Calculated properties

Cu₂MgGeTe₄ [No. 82]; GGA-PBEsol; volume: 27.9 Å³ per atom
Y4LuSb5 [I4/m]; r2SCAN meta-GGA; density: 6.391 g/cm³; mean distance to the nearest neighbour: 3.077 Å; lattice constant a: 9.783 Å; lattice constant c: 6.187 Å; mean distance from the Lu site to its 6 nearest neighbours: 3.072 Å
Mg₄Ta₂Pd₃Pt₃ [No. 123]; r2SCAN meta-GGA; bulk modulus: 144 GPa
GeH₃Cl [No. 36], 3 GPa; HSE06+D3; longest distance from Ge to its first shell of neighbours: 1.507 Å; change in volume: -21.02 %
ilmenite LiNbO₃; GGA-PBEsol; bulk modulus: 89 GPa [experimental value: LiNbO3 (trigonal, R3c): bulk modulus 117.38 GPa (single crystal, 298 K, Hill average of single-crystal constants, adiabatic, ultrasonic pulse)]
W₂TiTe₆ [No. 187]; LAK (remark: doubtful: it includes the strain energy of another functional's geometry); energy of formation: -0.15 eV per atom
HfTiN [No. 129]; r²SCAN+rVV10; energy of formation: -1.40 eV per atom
BaFeSbO₆ [No. 149], AFM, alternating (10-10) planes; GGA-PBEsol; volume: 14.5 Å³ per atom
Hf₄FeIr₃ [No. 139]; SevenNet-0 (machine-learned potential); lowest optical phonon at the zone centre (negative if imaginary): 22.77 cm⁻¹
rock-salt ZnS [Fm-3m]; GGA-PBEsol; density of states within about 0.2 eV of the Fermi level: 0.239 states/eV per atom; mean Fermi velocity: 3.658 10⁵ m/s
Mg₃La₃Pt₂Pd [No. 189], +1% (0001) biaxial strain; GGA-PBEsol; volume: 23.0 Å³ per atom
Pt₄Cu₃Al [No. 139]; r2SCAN meta-GGA; density of states within about 0.2 eV of the Fermi level: 0.375 states/eV per atom
Ba₂RuHgN [No. 123]; DFT-LDA (remark: without LO-TO splitting); top optical phonon: 745 cm⁻¹
Ti₃Ga₅ [No. 47]; WC; density of states within about 0.2 eV of the Fermi level: 0.539 states/eV per atom
MnFe₂Ni₈ [No. 12], [100] axis strained by +3.6%, remaining dimensions unchanged; GGA-PBEsol; net moment: 1.23 μB per atom
CdB₂O₃F₂ [No. 157]; DFT-LDA; hole mass (harmonic mean over directions): 1.874 m_e
Y2Hf2Ni3 [R-3m]; DFT-LDA; density of states within about 0.2 eV of the Fermi level: 0.852 states/eV per atom
HfOS [No. 198], uniaxial [001] strain of -3%; HSE06@PBE; calculated band gap: 3.94 eV
C₂H₈FN₄O₄P [No. 9], 4.5 GPa; rVV10 (remark: doubtful: the cell isn't fully relaxed; without LO-TO splitting); top optical phonon: 3542 cm⁻¹
VPt2 [I41/amd]; MACE-MPA-0 (machine-learned potential); volume: 14.8 Å³ per atom [experimental value: VPt2 (Immm): volume 14.39 Å³/atom (diffraction)]
Fe₅Pb [No. 123], AFM, alternating (110) planes; vdW-DF; net moment: 0.00 μB per atom
Ba₂IrAu [No. 160], +2.4% (0001) biaxial strain; DFT-LDA (remark: doubtful: the average over energy may be far from the value at the Fermi level itself, and can even change the other way); density of states within about 0.2 eV of the Fermi level: 0.732 states/eV per atom
Nb5CrN6 [C2/m]; GGA-PBEsol (remark: not the ground state); density: 8.146 g/cm³; mean distance to the nearest neighbour: 2.107 Å; lattice constant a: 5.301 Å; lattice constant b: 9.148 Å; lattice constant c: 5.335 Å; β of the conventional cell: 108.8 °
Cu4Sn2Te5S [Cm]; HSE06 hybrid DFT; calculated band gap: 0.00 eV
Ag₇Ge [No. 225], +0.5% (001) biaxial strain; HSE06 hybrid DFT; density of states within about 0.2 eV of the Fermi level: 0.305 states/eV per atom
VCr2MgB4 [Pmmm]; r2SCAN meta-GGA; density: 4.968 g/cm³; mean distance to the nearest neighbour: 1.988 Å; lattice constant a: 2.940 Å; lattice constant b: 2.971 Å; lattice constant c: 8.512 Å; mean distance from the Mg site to its 2 nearest neighbours: 2.409 Å
InGa₇Se₇S [No. 156], 3 GPa; DFT-LDA; mean electron mass: 0.10 electron masses
CuAuAgIn [No. 216]; GGA-PBEsol; volume: 16.5 Å³ per atom
NiCu₄Al₂ [No. 107]; EAM (force field) (remark: doubtful: it relaxed to a cell whose proportions differ from the given one's by over 8%); elastic constant C11: 75.16 GPa; elastic constant C12: 105.3 GPa; elastic constant C13: 80.69 GPa; elastic constant C33: 91.68 GPa; elastic constant C44: 34.91 GPa
TiMoN₂ [No. 194], shear strain of +0.75% between the [1-100] and [0001] directions; r2SCAN meta-GGA; density of states within about 0.2 eV of the Fermi level: 0.424 states/eV per atom; energy relative to the unstrained cell: 0.387 meV/atom; shear stress: 1.656 GPa
PtTaS₂Se₂ [No. 12], constrained to the HfTaS₂Se₂ lattice; r²SCAN+D3(BJ); density of states within about 0.2 eV of the Fermi level: 0.575 states/eV per atom
AgNi₃Cu₃Al [No. 160]; HSE06 hybrid DFT; volume: 12.3 Å³ per atom